Calculations on barium zirconium titanium oxide (Ba$_2$ZrTiO$_6$) in P4/mmm, No. 123 with PBEsol0 yield a calculated VBM–CBM gap of 4.03 eV. In the lab, Ba2ZrTiO6 (alloy, Pm-3m) shows a band gap of 3.3 eV (diffuse reflectance).
With r2SCAN meta-GGA, we obtain for PtCuSn2 in P-3m1 a calculated VBM–CBM gap of 0.00 eV.
Calculations on rock-salt BaO in Fm-3m (at 4 GPa) with DFT-LDA yield a calculated VBM–CBM gap of 1.56 eV. Experimentally, BaO (Fm-3m) at ambient pressure has a band gap of 4.2 eV (single crystal).
With DFT (PBEsol), we obtain for TiMoAl6 in P4/mmm a calculated VBM–CBM gap of 0.00 eV.
Calculations on silver bismuth sulfide (AgBiS$_2$) in R$\bar{3}$m, No. 166 (at the lattice parameters of AgBiSe$_2$) with DFT (PBE) yield a calculated VBM–CBM gap of 0.49 eV. In the lab, unstrained AgBiS2 (alloy, Fm-3m) shows a band gap of 0.79 eV (photothermal deflection spectroscopy).
With AM05, we obtain for rutile SnO$_2$ in P4$_2$/mnm, No. 136 (under +1.2% shear between [100] and [001]) a calculated VBM–CBM gap of 0.31 eV. In the lab, unstrained SnO2 (tetragonal, P42/mnm) shows a band gap of 3.6 eV.
Calculations on Föppl-structure LiO (uniaxially strained by -0.5% along [11$\bar{2}$0]) with DFT (PBE) yield a calculated VBM–CBM gap of 2.22 eV. Experimentally, unstrained LiO (P63/mmc) has an optical gap of 3.0 eV (powder, 295 K, UV/Vis diffuse reflectance).
Calculations on h-ScN in P6$_3$/mmc, No. 194 (starting from the wurtzite structure) with LAK yield a calculated VBM–CBM gap of 1.08 eV. Experiment gives ScN (rock salt, Fm-3m) a band gap of 1.2 eV (ARPES).
With optB88-vdW, we obtain for CdGePCl in P3m1, No. 156 a calculated VBM–CBM gap of 0.00 eV.
Calculations on zinc-blende CdTe in F-43m (+2.4% uniaxial strain along [110]) with r2SCAN meta-GGA yield a calculated VBM–CBM gap of 1.07 eV. Experimentally, unstrained CdTe (zincblende, F-43m) has a band gap of 1.49 eV (298 K, direct).
With HSE06@PBE, we obtain for 19H-SiC in P3m1 (+3% biaxial strain in the (0001) plane) a calculated VBM–CBM gap of 2.71 eV. As measured, unstrained SiC (phase not stated) has a band gap of 3.0 eV (298 K).
With DFT-LDA, we obtain for magnesium titanium oxide (MgTiO$_3$) in I4/mcm, No. 140 a calculated VBM–CBM gap of 2.09 eV. As measured, MgTiO3 (R-3) has a band gap of 3.7 eV (298 K).
Calculations on Ga5InN6 in P3m1 (+1% biaxial strain in the (0001) plane) with PBE+D3 yield a calculated VBM–CBM gap of 0.92 eV.
With rSCAN, we obtain for ordered WS$_{1.5}$Se$_{0.5}$ in P3m1, No. 156 (-0.5% (0001) biaxial strain) a calculated VBM–CBM gap of 0.93 eV.
Calculations on FeCo2Se4 in C2/m with SCAN yield a calculated VBM–CBM gap of 0.00 eV.
With HSE03, we obtain for tin aluminum nitride (Sn$_3$AlN) in Pm$\bar{3}$m, No. 221 a calculated VBM–CBM gap of 0.00 eV.
Calculations on YBiSbO4Br in I4/mmm (+1.5% biaxial strain in the (001) plane) with DFT-LDA yield a calculated VBM–CBM gap of 0.66 eV.
With PBE+U, we obtain for aluminum tantalum oxide (AlTaO$_4$) in P$\bar{4}$m2, No. 115 a calculated VBM–CBM gap of 2.97 eV.
With HSE06@PBE, we obtain for bismuth gallium oxide (BiGaO$_3$) in R$\bar{3}$, No. 148 (at the lattice parameters of BiInO$_3$) a calculated VBM–CBM gap of 2.46 eV.
With GW (G₀W₀@PBE), we obtain for rhombohedral BaTiO3 in R3m a calculated VBM–CBM gap of 4.25 eV. As measured, BaTiO3 (P4mm) has a band gap of 3.1 eV (bulk).
Calculations on ordered AlSe$_{0.5}$S$_{0.5}$ in P$\bar{6}$m2, No. 187 with GW (G₀W₀@PBE) yield a calculated VBM–CBM gap of 2.12 eV.
Calculations on LiCuB2C2 in P-3m1 with HSE03 yield a calculated VBM–CBM gap of 1.34 eV.
With DFT (PBE), we obtain for Li2ScTa in Pmm2 (+1.5% uniaxial strain along [100]) a calculated VBM–CBM gap of 0.00 eV.
Calculations on lanthanum bismuth iron oxide (LaBiFe$_2$O$_6$) in R3, No. 146 (NM calculation) with rVV10+U yield a calculated VBM–CBM gap of 0.00 eV. Experimentally, LaBiFe2O6 (orthorhombic perovskite, Pnma) has a band gap of 2.17 eV (ceramic, UV-Vis-NIR diffuse reflectance).
With DFT-LDA, we obtain for a sheet of Zr2SnSe6 a calculated VBM–CBM gap of 0.00 eV.
Calculations on beta-Si$_3$N$_4$ in P6$_3$/m, No. 176 (under 16 GPa) with PBE+D3(BJ) yield a calculated VBM–CBM gap of 4.53 eV. As measured, Si3N4 (amorphous) at ambient pressure has a band gap of 5.0 eV (approximate value).
With DFT (PBE), we obtain for CdVBi2 in R-3m a calculated VBM–CBM gap of 0.00 eV.
Calculations on ordered Ta$_{0.5}$Nb$_{0.5}$Co$_2$ in R$\bar{3}$m, No. 166 (uniaxially strained by -1% along [1$\bar{1}$00]) with DFT (PBEsol) yield a calculated VBM–CBM gap of 0.00 eV.
Calculations on hafnium tantalum carbide (HfTa$_4$C$_5$) in C2/m, No. 12 with optB88-vdW yield a calculated VBM–CBM gap of 0.00 eV.
With PW91, we obtain for zinc-blende ZnSe in F-43m (+0.5% biaxial strain in the (001) plane) a calculated VBM–CBM gap of 1.08 eV. Measurements on unstrained ZnSe (F-43m) find a band gap of 2.6 eV (0 K).
Calculations on BeZn3Te4 in Cm (+1% uniaxial strain along [001]) with PBE0@PBE yield a calculated VBM–CBM gap of 3.09 eV.
Calculations on magnesium cadmium sulfide (MgCd$_2$S$_3$) in P6$_3$mc, No. 186 (under 6 GPa) with DFT (PBEsol) yield a calculated VBM–CBM gap of 1.77 eV.